Formula & Space group & Case & Functional & Volume [Å³/atom] & experimental value \\
\hline
ceria (CeO2) & Fm-3m & - & r²SCAN+U & 13.4 & volume = 13.19 Å³/atom (295 K, diffraction) \\
sudovikovite (PtSe2) & - & - & r²SCAN+rVV10 & 21.2 & volume = 20.18 Å³/atom (diffraction) \\
SmRu2SiC & Cmcm & - & PBE & 15.5 & - \\
AuSeF7 & P1 & - & r²SCAN+D4 & 15.4 & - \\
Mg3ZnS4 & Cmmm & - & r²SCANh & 17.2 & - \\
Gd2IrAu3Ga4 & P4mm & - & r2SCAN & 19.4 & - \\
Li12Cu5Al3 & P4mm & non-spin-polarized & PBE & 16.0 & - \\
Mo2O5 & C2/c & - & r²SCAN+U & 11.6 & - \\
Cr2MoO6 & P42/mnm & - & HSE06 & 10.2 & - \\
Sr2FeInO5 & Ima2 & - & r2SCAN & 14.7 & - \\
Gd3MgH4 & P4/mmm & - & r2SCAN & 16.4 & - \\
Fe3Al2Ge & P6/mmm & - & r2SCAN & 14.7 & - \\
Li2VBr4 & Cmmm & - & r²SCAN+U+rVV10 & 22.7 & - \\
Sc2Ir5Ga3 & R-3m & non-spin-polarized & PBE & 15.1 & - \\
AuSbF8 & P-1 & - & r²SCAN+rVV10 & 14.2 & - \\
ZnMnO2 & Pna21 & - & r2SCAN & 12.4 & - \\